DFT results

In (space group Fm-3m) | RPBE (remark: doubtful) | mean carrier speed at the Fermi energy 13.39 10⁵ m/s
tetragonal AuTlTe₂ (space group I-4m2), (001) plane strained biaxially by -1.5% | revPBE | mean carrier speed at the Fermi energy 6.607 10⁵ m/s
AuCuSnBi (space group P3m1) | WC (remark: doubtful) | mean carrier speed at the Fermi energy 7.885 10⁵ m/s
tetragonal CuSiSb₂ (space group P4/mmm), P = 4 GPa | PBE (remark: doubtful) | mean carrier speed at the Fermi energy 10.35 10⁵ m/s
tetragonal BiSb (space group P4/mmm), starting from the Pm structure | r²SCAN (remark: doubtful) | mean carrier speed at the Fermi energy 13.27 10⁵ m/s
GaAl (space group C2/m), +1% biaxial strain in the (001) plane | PBEsol | mean carrier speed at the Fermi energy 13.05 10⁵ m/s | elastic strain energy 1.366 meV per atom | average in-plane stress (σ_xx + σ_yy)/2 (tensile > 0) 1.332 GPa
monoclinic Cu₂NBr (space group C2) | PBEsol | mean carrier speed at the Fermi energy 2.138 10⁵ m/s
MnTe (space group P63/mmc) | TPSS | mean carrier speed at the Fermi energy 3.440 10⁵ m/s | maximum local spin moment 3.856 Bohr magnetons [lab value: ordered moment 4.62 μB (for Mn, at 2 K, by neutron diffraction, on a single crystal)]
tetragonal W₂MnFe (space group P4/mmm) | PBE (remark: doubtful) | mean carrier speed at the Fermi energy 2.442 10⁵ m/s
Cu3Au-type Pt₃Cd | WC (remark: doubtful) | mean carrier speed at the Fermi energy 3.896 10⁵ m/s
cubic Au₃Cd (space group Fm-3m) | PBEsol (remark: doubtful) | mean carrier speed at the Fermi energy 13.96 10⁵ m/s
orthorhombic WVSi₂ (space group Pmm2) | PBEsol+SOC (remark: doubtful) | mean carrier speed at the Fermi energy 3.278 10⁵ m/s
cubic Mg₃Sb (space group Pm-3m) | LDA (VWN) (remark: doubtful) | mean carrier speed at the Fermi energy 8.915 10⁵ m/s
hexagonal In₂Bi (space group P6/mmm) | LAK | mean carrier speed at the Fermi energy 10.07 10⁵ m/s
trigonal AuTlAsCl (space group P3m1) | rev-vdW-DF2 (remark: doubtful) | mean carrier speed at the Fermi energy 3.062 10⁵ m/s
trigonal PdAu₂Bi (space group P3m1), P = 8 GPa | PBE (remark: doubtful) | mean carrier speed at the Fermi energy 8.029 10⁵ m/s